BeCSSi, two-dimensional structure by PBE+D3(BJ) (remark: doubtful) → ionization energy 4.56 eV
SnGe2O6 (C2/c), (001) surface, 7.9 Å film by DFT-PBEsol → ionization energy 7.20 eV
HgMgS₅Zn₃ (R3m, #160), (112̄0)-oriented surface, 3.9 Å film by DFT-PBEsol → ionization energy 5.99 eV
beta-GaSe, two-dimensional structure, 2 layers by PBE+D4 → ionization energy 5.47 eV; vs lab value: GaSe (P-6m2): ionisation energy = 5.4 eV (ultraviolet photoemission in ultrahigh vacuum)
Ag₂AsKO₄ (I4̄2m, #121), (100)-oriented surface, 14.7 Å film by revPBE+D3(BJ) → ionization energy 5.12 eV
InS (P6₃/mmc, #194), two-dimensional structure, 2 layers by PBE+D3(BJ) → ionization energy 6.12 eV
GaAl2AsSb2 (Imm2), (100) surface, 6.4 Å film by HSE03 → ionization energy 5.29 eV
CrAsS4, sheet by DFT-r2SCAN (remark: not the ground state) → ionization energy 6.29 eV
IIn (Cmcm, #63), two-dimensional structure, 3 layers by rev-vdW-DF2 → ionization energy 4.91 eV
Ge₃Si (R3m, #160), (112̄0)-oriented surface, 6.0 Å film, hydrogen-capped by DFT-PBEsol → ionization energy 4.59 eV
CdTe₂Zn (P3m1, #156), (112̄0)-oriented surface, 6.6 Å film by DFT-PBEsol → ionization energy 5.47 eV
CdMg₂O₃ (Immm, #71), (010)-oriented surface, 9.0 Å film by PBE0@PBE → ionization energy 6.63 eV